Crystal & Symmetry & Functional & Volume [Å³/atom] & experiment \\
\hline
cubic Ti3TlN & Pm-3m & r²SCAN+rVV10 & 14.8 & - \\
tetragonal FeSc2Te2 & I-42d & DFT-r2SCAN & 21.9 & - \\
cubic HfNi4Sn & F-43m & DFT-r2SCAN & 13.3 & - \\
orthorhombic MoI2F6 & Cmmm & optB86b-vdW & 20.4 & - \\
orthorhombic VO(OH)2 & Amm2 & r²SCAN+D4 & 8.3 & - \\
orthorhombic TaO(AsO4) & Pnma & DFT-r2SCAN & 13.7 & - \\
LiBiSe2 & R-3m & DFT-PBEsol & 23.4 & - \\
BaGaSiH & P3m1 & r²SCAN+rVV10 & 20.5 & volume 21.11 Å³/atom (diffraction) \\
orthorhombic Rb3Zn3H2F7 & Pmmm & r²SCAN+rVV10 & 13.5 & - \\
triclinic Li2FeTeO6 & P-1 & r²SCAN+U & 9.8 & - \\
tetragonal LiBCl4 & I-4 & DFT-PBEsol & 23.2 & - \\
rhombohedral Ca3SbN & R-3m & DFT-r2SCAN & 23.6 & Ca3SbN (Pm-3m): volume 22.87 Å³/atom (diffraction) \\